First-principles data

In5 La2 Te2 (space group I4/mmm, tetragonal); r2SCAN+rVV10; formation energy -0.85 eV/atom
Be2GaGeSiN5 (space group C222); DFT (r2SCAN); formation energy -0.96 eV/atom
Nb1 O5 Ta1 (space group P-1, triclinic); r2SCAN+rVV10; formation energy -3.03 eV/atom
vasilite (Pd16S7); DFT (r2SCAN); formation energy -0.16 eV/atom; vs expt.: formation enthalpy = -579 kJ/mol (give or take 0.016, at 298 K, by high-temperature mixing calorimetry)
C1 Ca1 Ir2 (space group P4/mmm, tetragonal); DFT (r2SCAN); formation energy -0.23 eV/atom
Cu1 Li11 Nb4 O48 Te8 Zr4 (space group P1, triclinic); r2SCANh; formation energy -2.11 eV/atom
F8 Mn1 Ni1 (space group C2/m, monoclinic); r2SCAN+rVV10; formation energy -2.07 eV/atom
HfPt5Si (space group P4/mmm); DFT (r2SCAN); formation energy -1.03 eV/atom
Cu1 Te1 (space group P-3m1, trigonal), nonmagnetic calculation; optB86b-vdW; formation energy -0.01 eV/atom; vs expt.: Cu1 Te1 (Pmmn): formation enthalpy = -6 kcal/mol, or -0.13 eV/atom (298 K)
Hg5 Mg2 Pd5 Te2 (space group Cmcm, orthorhombic); DFT (r2SCAN); formation energy -0.41 eV/atom
Co3 Fe13 (space group P4/mmm, tetragonal); DFT (r2SCAN); formation energy -0.10 eV/atom
C17 Sn1 Zr18 (space group P-31m, trigonal); DFT (r2SCAN); formation energy -0.86 eV/atom
In3 Ir1 (space group Pnma, orthorhombic); DFT (r2SCAN); formation energy -0.27 eV/atom
TaRu2 (space group Immm); DFT (r2SCAN); formation energy -0.05 eV/atom
ordered inverse spinel Mg2VO4 (space group P4122, tetragonal); DFT (r2SCAN); formation energy -2.84 eV/atom
Cu1 Rb1 Si2 (space group Fd-3m, cubic); DFT (r2SCAN); formation energy -0.03 eV/atom
B3 Li1 Ta1 (space group R-3m, rhombohedral); DFT (r2SCAN); formation energy -0.56 eV/atom
CaCu5-type LaNi5 (space group P6/mmm, hexagonal); DFT (r2SCAN); formation energy -0.23 eV/atom; vs expt.: formation enthalpy = -158.9 kJ/mol (298 K)
O4 S1 Sn1 (space group Pnma, orthorhombic); hybrid DFT (HSE06); formation energy -1.40 eV/atom; vs expt.: formation enthalpy = -887 kJ/mol (298.15 K)
Bi1 Fe1 S3 (space group Pcca, orthorhombic); r2SCAN+rVV10; formation energy -0.38 eV/atom
Bi1 H2 O4 Sc1 (space group Cm, monoclinic); r2SCAN+D4; formation energy -1.94 eV/atom
O4 P1 Rh1 (space group C2/m, monoclinic); DFT (r2SCAN); formation energy -1.63 eV/atom
Br1 Cs6 F35 Nb1 Ta5 (space group P1, triclinic); r2SCAN+rVV10; formation energy -3.47 eV/atom
S3 Sc2 (space group P-1, triclinic); DFT (PBEsol); formation energy -1.95 eV/atom; vs expt.: S3 Sc2 (Fddd): formation enthalpy = -2.4284 eV/atom (298 K)
Pd1 Sc1 Sn1 (space group F-43m, cubic); DFT-LDA; formation energy -0.88 eV/atom
Hf1 K1 N3 Nb1 (space group P4/nmm, tetragonal); DFT (r2SCAN); formation energy -1.24 eV/atom
Be27 Po1 S26 (space group R3m, rhombohedral); DFT (r2SCAN); formation energy -1.09 eV/atom
Os3 Ru2 V1 (space group P-62m, hexagonal); DFT (r2SCAN); formation energy -0.08 eV/atom
O3 Ru1 Sr1 (space group C2/m, monoclinic); DFT (r2SCAN); formation energy -2.01 eV/atom
Cd3 In2 O12 Sn3 (space group P21/m, monoclinic); DFT (r2SCAN); formation energy -1.66 eV/atom
MgB2C2 (space group Pnma); DFT (r2SCAN); formation energy 0.12 eV/atom
C6 Ti1 V5 (space group C2/m, monoclinic); DFT (r2SCAN); formation energy -0.61 eV/atom